First-principles data

Compound; Space group; System; Theory; Remark; Result; measured
ordered Cd0.4Zn0.6Se0.6Te0.4; #160; +1% isotropic strain within the (11-20) plane; HISS+SOC; -; "theoretical minimum vertical band gap 0.874 eV; elastic strain energy 1.682 meV/atom; half-trace of the in-plane stress tensor (compression negative) 0.986 GPa"; -
Rb2KTlCl4; #10; -; HSE06; -; theoretical minimum vertical band gap 5.143 eV; -
Ga2AlN3; #119; P = 2.5 GPa; HSE06; -; theoretical minimum vertical band gap 3.854 eV; Ga2AlN3 (alloy, P63mc): band gap 4.09 eV (film, photoluminescence peak)
MgGeP2; I-42d; +2% biaxial strain in the (100) plane, other dimensions held; HISS+SOC; -; "theoretical minimum vertical band gap 2.470 eV; elastic strain energy 8.961 meV/atom; half-trace of the in-plane stress tensor (compression negative) 3.171 GPa"; unstrained MgGeP2 (sphalerite, F-43m): band gap 2.0 eV
Na2B2ZrO6; R-3m; -; LDA; -; theoretical minimum vertical band gap 3.237 eV; -
ordered In0.5Ga0.5N; #122; -1% isotropic strain within the (001) plane; vdW-DF; -; theoretical minimum vertical band gap 0.736 eV; In0.5Ga0.5N (alloy, wurtzite, P63mc): band gap 1.75 eV (film, 295 K, optical absorption)
NaBa2AgBr6; #146; -; optB88-vdW; -; theoretical minimum vertical band gap 2.956 eV; -
B3As2Sb; #156; -; PBEsol; -; theoretical minimum vertical band gap 1.504 eV; -
lithium niobate-type magnesium metatitanate; -; uniaxially strained by -1.5% along [0001], zero transverse strain; DD-r2SCANH; -; theoretical minimum vertical band gap 5.790 eV; unstrained MgTiO3 (R-3): band gap 3.7 eV (298 K)
Zn4SeTe3; P-4m2; -; HSE06; -; theoretical minimum vertical band gap 2.105 eV; -
Hf2PtS6; #164; -; optB88-vdW; -; theoretical minimum vertical band gap 1.335 eV; -
GaAl2P2Sb; I-4m2; at 1 GPa; HSE06; -; theoretical minimum vertical band gap 1.762 eV; -
ThSe2Cl2; C2/m; +3% biaxial strain in the (001) plane, other dimensions held; DD-r2SCANH; -; theoretical minimum vertical band gap 2.894 eV; -
beryllia; #136; -1% isotropic strain within the (110) plane; CAM-B3LYP; -; theoretical minimum vertical band gap 12.79 eV; unstrained BeO (P63mc): band gap 10.4 eV
ordered CdS0.5Se0.5; #26; -; B1WC; -; theoretical minimum vertical band gap 1.760 eV; -
Cs2ZnSnTe4; #121; -; HSE06; -; theoretical minimum vertical band gap 2.164 eV; -
InBN2; #115; +0.75% isotropic strain within the (110) plane; HSE06; -; theoretical minimum vertical band gap 1.888 eV; -
ordered In0.2Al0.8Sb; #44; -; r2SCAN+SOC; -; theoretical minimum vertical band gap 1.348 eV; -
Li2ScTlS2Se2; P1; -2.25% uniaxial strain along [010], other dimensions held; DD-r2SCANH; -; theoretical minimum vertical band gap 3.341 eV; -
RbCaCO3F; P-6m2; -; HISS+SOC; -; theoretical minimum vertical band gap 7.080 eV; -
KLuO2; #194; -; HSE06; -; theoretical minimum vertical band gap 5.335 eV; -
GaAl6BN8; #216; P = 4.5 GPa; PBE0; -; theoretical minimum vertical band gap 5.221 eV; -
GeSi3; Cmcm; -2.25% biaxial strain in the (001) plane, other dimensions held; r2SCAN0; -; theoretical minimum vertical band gap 1.665 eV; -
barium orthosilicate; #139; -; LAK; -; theoretical minimum vertical band gap 3.731 eV; -
ordered Mg0.5Cd1.5GeO4; #166; -; HISS; -; theoretical minimum vertical band gap 3.789 eV; -
SnH; #166; -; PBE0; doubtful; theoretical minimum vertical band gap 1.085 eV; -
Bi2OS2; P4/nmm; +3% biaxial strain in the (001) plane, other dimensions held; DSH+SOC; -; theoretical minimum vertical band gap 0.712 eV; unstrained Bi2OS2 (tetragonal layered, CeOBiS2 type, P4/nmm): band gap 0.99 eV (powder, diffuse reflectance)
CH2N4; #1; P = 2 GPa; HISS; -; theoretical minimum vertical band gap 7.234 eV; -
ScRhZn4; #216; +2.4% uniaxial deformation along [001]; BLYP; -; theoretical minimum vertical band gap 0.397 eV; -
Sr2AsCl; #166; -; r2SCANh; -; theoretical minimum vertical band gap 2.210 eV; -
CaAgCl3; #162; -; HSE06; -; theoretical minimum vertical band gap 4.854 eV; -
KAcSeTe; R3m; -; BEEF-vdW; -; theoretical minimum vertical band gap 2.485 eV; -